First-principles data

Th4GeAs3 (Pm-3m), (100) surface; DFT-r2SCAN; r²SCAN adsorption energy E_ads of molecularly adsorbed N2 -0.34 eV
Hf3ZrO8 (P-1), point defect W_Zr; the study of a defect in HSE06 (with r²SCAN's lattice and size correction); donor level below the CBM (HSE06) 2.23 eV; acceptor transition level of the defect above the valence band maximum (HSE06) 5.14 eV; HSE06 energy separation between the deepest defect level and the nearest band edge 2.67 eV
Ca5Ta4O15 (P-3c1); DFT-r2SCAN; calculated Eg 3.89 eV
CaRhSb (Pnma); r²SCAN+rVV10; magnetization M 0.00 Bohr magnetons per atom
cubic cadmium sulfide (F-43m); r²SCAN+rVV10; volume 25.0 Å³/atom; vs experimental value: volume = 24.81 Å³/atom (diffraction)
FeCo8Ni23 (P4/mmm); DFT-r2SCAN; magnetization M 1.11 Bohr magnetons per atom
Y2IrO6 (P2_12_12_1); DFT-r2SCAN; ΔHf -2.50 eV atom⁻¹
MoRu3 (P-6m2); DFT-r2SCAN; volume 14.0 Å³/atom
La8InAl7O24 (Pm-3m); r²SCANh; ΔHf -3.50 eV atom⁻¹
Hg7CdZn24Se32 (Cm); HSEsol; ΔHf -0.73 eV atom⁻¹
cesium silver bismuth chloride double perovskite (Fm-3m); optB86b-vdW; magnetization M 0.00 Bohr magnetons per atom
Cu2WO4 (P-1); DFT-r2SCAN; ΔHf -1.49 eV atom⁻¹
ilmenite-type lithium niobate, gap: HSE06, wavelength: 589, thickness: 500; r²SCAN with independent particles and HSE06's gap, at 589 nm; real part of the refractive index at 589 nm (provided the direct gap exceeds the photon energy) 2.11; refractive-index anisotropy Δn at 589 nm (when below the direct energy gap) 0.262
Nd3Mg4Ga4(121) surface (Immm); DFT-r2SCAN (remark: on (121), with the saddle 0.21 eV below the gas); r2SCAN E_act for surface dissociation of H2 (gas-phase initial state) 0 eV
antimony trisulfide (R-3m); r²SCAN+D4; calculated Eg 0.61 eV; vs experimental value: Sb2S3 (stibnite, Pnma): band gap = 1.72 eV
barium germanate (P2_1/c); DFT-r2SCAN; bulk modulus B 67 GPa